crystal, symmetry, case, functional, remark, result, expt.
Au3Cu9Pd2, "I4/mmm, No. 139", -, SevenNet-l3i5 (machine-learned potential), -, v_t (polycrystal) 1.775 km s⁻¹; elastic Debye temperature θ_D 241.5 K, -
CdZn4S2Te3, R3m, "(11-20) surface, 4.2 Å film", DFT (PBEsol), -, electron affinity χ 3.23 eV, -
In2AlSe3, "P1, No. 1", -, HSE06+D3, -, volume per atom 28.4 A^3/atom, -
V2PdS2Se4, "C2/m, No. 12", "neutral Se-site vacancy (v_Se) (3-fold site), simulation box of 27 atoms", HSE06 hybrid DFT, -, cell spin magnetic moment 3 μ_B; largest on-site spin moment 1.338 μ_B, -
bcc wolfram, -, -, r2SCAN meta-GGA, -, volume per atom 15.9 A^3/atom, volume 15.85 Å³/atom (diffraction)
In3Rh7(110) slab, "C2/m, No. 12", thickness t = 7.7 Å, DFT (PBEsol), -, surface energy γ 2.04 J/m², -
IrFe7(100) slab, "I4/mmm, No. 139", thickness t = 10.1 Å, r2SCAN meta-GGA, -, surface energy γ 2.53 J/m², -
Al2ZnSc2, "P4/mbm, No. 127", -, r2SCAN meta-GGA, -, lattice constant a 6.569 Å; cell parameter along the c axis 4.410 Å, -
CdHg4Se4Te, I-4m2, -, vdW-DF-cx, doubtful: it includes the strain energy of another functional's geometry, formation energy from the elements -0.18 eV atom⁻¹, -
MnNb2Si2(100) slab, "P4/mbm, No. 127", thickness t = 6.3 Å, PBEsol+DMFT, not the ground state, largest lasting magnetic moment of any d shell in the paramagnetic regime 3.235 μ_B; max. d-shell μ_inst 3.468 μ_B, -
NiAsO2, "P1, No. 1", -, HSE06 hybrid DFT, not the ground state, calculated largest gap near E_F 2.071 eV; calculated highest occupied to lowest unoccupied eigenvalue gap 2.071 eV; largest on-site spin moment 1.733 μ_B, -
In2MnGeO6, "R3, No. 146", "Sb dopant on a Mn site (Sb_Mn), 1 out of 4", DFT (PBEsol), -, substitutional energy 2.29 eV, -